First-principles data

optB86b-vdW gives CdAt2 (P42/nmc) (remark: without LO-TO splitting) a highest optical phonon frequency at Γ of 150 cm-1.
HSE06 gives HfV4 (C2/m) (keeping the HfNb4 lattice) (remark: without LO-TO splitting) a highest optical phonon frequency at Γ of 209 cm-1.
r²SCAN gives AuCuSb (F-43m) (remark: without LO-TO splitting) a highest optical phonon frequency at Γ of 148 cm-1.
r²SCAN predicts that AlGaTe5 (I-4) (remark: without LO-TO splitting) has a highest optical phonon frequency at Γ of 326 cm-1.
r2SCAN+rVV10 gives TiSn2Se6 (C2/m) (keeping the ZrSn2Se6 lattice) (remark: without LO-TO splitting) a highest optical phonon frequency at Γ of 258 cm-1.
PET-OMat-S (machine-learned potential) predicts that Ti5MoN6 (P-62m) (remark: without LO-TO splitting) has a highest optical phonon frequency at Γ of 636 cm-1.
r²SCAN predicts that Cu2Co2PtNi (P4/mmm) (under biaxial strain of +1% in the (001) plane) (remark: without LO-TO splitting) has a highest optical phonon frequency at Γ of 272 cm-1.
HISS predicts that BaMgCu (P4/nmm) (keeping the BaMgAu lattice) (remark: doubtful: it relaxed to a cell whose proportions differ from the given one's by over 8%; without LO-TO splitting) has a highest optical phonon frequency at Γ of 208 cm-1.
PBEsol predicts that TiTa3Nb2C3 (P3m1) (remark: without LO-TO splitting) has a highest optical phonon frequency at Γ of 657 cm-1.
PET-MAD-S 1.6 (machine-learned potential) predicts that YNaSTe (R3m) (keeping the YInSTe lattice) (remark: without LO-TO splitting) has a highest optical phonon frequency at Γ of 241 cm-1.
In the lab, unstrained Mg2Si (Fm-3m) shows a highest zone-centre phonon of 266.9 cm⁻¹ (300 K, infrared-active TO mode). r²SCAN gives magnesium silicide (Mg2Si) (Fm-3m) (+2.4% [001] uniaxial strain) (remark: without LO-TO splitting) a highest optical phonon frequency at Γ of 276 cm-1.
r2SCAN+D3(BJ)-ATM gives RbIF6 (R-3) (remark: without LO-TO splitting) a highest optical phonon frequency at Γ of 568 cm-1.